Calculated properties

With PET-OMat-S (machine-learned potential), we obtain for K2AcSbSe4 in P2/m a bulk modulus of 31 GPa.

With r2SCAN, we obtain for Sr5Se4Te in Immm a min. optical phonon freq. at Γ (imag. as negative) of 57.64 cm⁻¹, a mean clamped-ion dielectric constant of 4.836 and a long-wavelength index of refraction (isotropic average) of 2.199.

With PBEsol, we obtain for B19 AuCd in Pmma a formation energy of -0.2 eV per atom. Measurements on AuCd (phase not stated) find a formation enthalpy of -9.28 kcal/mol, or -0.201 eV/atom (298.15 K).

Calculations on Pd2In in R3m with HSE06 yield a formation energy of -0.4 eV per atom. As measured, Pd2In (Pnma) has a formation enthalpy of -181.2 kJ/mol (powder, 320 K, liquid-tin solution calorimetry).

Calculations on K2YInO4 in P2/m with r2SCAN+D3(BJ) yield a m_e* of 0.36 m_e.

Calculations on CaReF6 in R-3 (+2% biaxial strain in the (11-20) plane) with HSE06 yield a volume of 19 Å³ per atom.

Calculations on V2PtS4Se2 in C2/m with rVV10 (remark: without LO-TO splitting) yield an ω_max(Γ) of 383 cm⁻¹.

With PBE0-1/3, we obtain for Cs5H3F2 in C2/m ((001) plane strained biaxially by +1.2%) a computed energy band gap of 5.2 eV.

Calculations on CaGaH5 in F-43m with HSE06 yield a computed minimum direct energy gap of 3.766 eV.

Calculations on Zn3PdCu4 in Im-3m with HSE06 yield an average DOS within approximately ±0.4 eV of the Fermi level of 0.244 states/eV per atom and a largest normal-mode wavenumber at the simulation cell's Brillouin-zone center of 235.4 cm⁻¹.

With LDA, we obtain for B20 PdAl a formation energy of -1.0 eV per atom. In the lab, PdAl (phase not stated) shows a formation enthalpy of -39 kcal/mol (298 K).

With LDA, we obtain for Hf5Ru3 in P4/mmm an average DOS within approximately ±0.2 eV of the Fermi level of 0.651 states/eV per atom.

With PBEsol, we obtain for ScGaAlN3 in P3m1 a hole effective mass (harmonic mean over directions) of 0.681 m_e, a VRH shear modulus G of 144.2 GPa, an aggregate Young's modulus Y (VRH) of 358.4 GPa, a C11 of 471.0 GPa and a C12 of 131.2 GPa.

With PBEsol, we obtain for Cd2Fe3Si in R-3m ((0001) plane strained biaxially by +0.8%) (remark: without LO-TO splitting) an ω_max(Γ) of 415 cm⁻¹.

With PBE0, we obtain for CsCaP in P4/nmm (under an applied pressure of 4 GPa) a computed minimum direct energy gap of 3.743 eV.

Calculations on ScLa2Zn3 in P4/mmm with r2SCAN yield a formation energy of -0.3 eV per atom.

With PBEsol, we obtain for Pd2Co3In3 in P-62m (remark: without LO-TO splitting) an ω_max(Γ) of 291 cm⁻¹.

With r2SCAN, we obtain for NaSrInF6 in P312 (under an applied pressure of 7.5 GPa) a volume of 14 Å³ per atom.

With HSE06, we obtain for Mg2CdO3 in P42/mmc a formation energy of -2.1 eV per atom.

Calculations on α-Al4SiC4 ((0001) plane strained biaxially by -0.75%) with r2SCAN yield an E(ε) − E(0) of 1.954 meV atom⁻¹ and a mean in-plane stress σ_∥ (positive = tensile) of -3.786 GPa.

Calculations on CaSr3S4 in P4/mmm ((100) plane strained biaxially by -1.5%) with r2SCAN+D3(BJ)-ATM yield a volume of 26 Å³ per atom.

With r2SCAN+D4, we obtain for ZnCdP4 in Pc (+4.5% [010]/[001] shear strain) a computed energy band gap of 1.6 eV.

Calculations on Na2OsZnC6N6 in Fm-3m with HSE06 yield a volume of 19 Å³ per atom.

With PET-OMat-S (machine-learned potential), we obtain for Bi-I a min. optical phonon freq. at Γ (imag. as negative) of 79.07 cm⁻¹.

Calculations on CaLa2YRu in P4/mmm with TM yield a formation energy of 0.0 eV per atom.

With PBEsol, we obtain for Mg3ZnSi2 in Pn-3m a bulk modulus of 60 GPa.

With r2SCAN, we obtain for Nb4N5 in I4/m (+1.5% uniaxial strain along [100]) a min. optical phonon freq. at Γ (imag. as negative) of 115.9 cm⁻¹.

Calculations on Ba2SiO4 in I4/mmm with RPA@r2SCAN yield a formation energy of -3.0 eV per atom. Experiment gives Ba2SiO4 (Pnma) a formation enthalpy of -549.03 kcal/mol (298 K).

Calculations on MnIn4 in Im-3m with LDA yield a magnetization M of 0.0 μB/atom.

With TM, we obtain for Y3IrPd2Al3 in P-62m an average DOS within approximately ±0.2 eV of the Fermi level of 0.674 states/eV per atom.

Calculations on Ba3ZnN2O in P4/mmm with LAK yield a computed minimum direct energy gap of 0.733 eV.

With r2SCAN+D3(BJ)-ATM, we obtain for α-Sr2VO4 in I4/mmm a computed energy band gap of 0.0 eV. Experiment gives Sr2VO4 (I4/mmm) a band gap of 0.2 eV (film, optical conductivity).